First-principles data

HSE06 run on Li4TiO4 in Cmcm finished: V/N = 9.9 Å3/atom
r2SCAN+U+rVV10 run on VO2F in C2/c finished: V/N = 12.4 Å3/atom
r2SCAN+D4 run on Au5Bi2Sb4(13-4) surface in C2/c finished: surface energy per unit area = 0.60 J/m²
r2SCAN+rVV10 run on CaZnF4 in I41/a finished: V/N = 12.5 Å3/atom [experiment: volume 13.00 Å³/atom (diffraction)]
r2SCAN run on La4O4SeS2(001) surface in Amm2 finished: surface energy per unit area = 0.87 J/m²
r2SCAN run on PaNi5 in F-43m finished: ΔEf = -0.34 eV atom⁻¹
r2SCAN run on K2Ru3CuP4 in P-4m2 finished: weighted surface energy of the Wulff shape = 0.73 J/m², fraction of the Wulff shape covered by the predominant {hkl} family = 42 %, equilibrium crystal shape (ECS) flatness = 2.68, Wulff shape elongation = 1, sphericity Ψ of the equilibrium particle shape = 0.81, formation energy of a 5 nm nanoparticle = -0.461 eV atom⁻¹
r2SCAN run on Na2PtCuAl4Ge2 in P4/nmm finished: ΔEf = -0.43 eV atom⁻¹
PBEsol run on Ag5Cd3Al4(0001) surface in P-6m2 finished: surface energy per unit area = 0.49 J/m²
r2SCAN+U run on Ge2MoO6 in C2/c finished: V/N = 13.2 Å3/atom
G0W0 from r2SCAN run on InNbMoO7 in P-3 finished: calculated fundamental band gap from G₀W₀ = 3.93 eV
r2SCAN run on Na2MgGeO4 in Pc finished: hole self-trapping energy = 0.79 eV, self-trapped hole level depth = 2.00 eV
r2SCAN+U run on NaTi7V7O24(SO4) in P1 finished: elastic shear modulus = 48 GPa, Young's modulus of elasticity = 125 GPa
r2SCAN+rVV10 run on CsHfReN4 in P63 finished: incompressibility = 38 GPa
r2SCAN run on Ta8C7 in Fm-3m finished: decomposition energy (negative if stable) = 32 meV per atom, N(EF) = 0.34 per eV per atom
r2SCAN+rVV10 run on Mg6AsPN2 in Pmn21 finished: ρ = 3.19 g cm⁻³, decomposition energy (negative if stable) = 2 meV per atom, crystal binding energy relative to isolated atoms = 3.63 eV atom⁻¹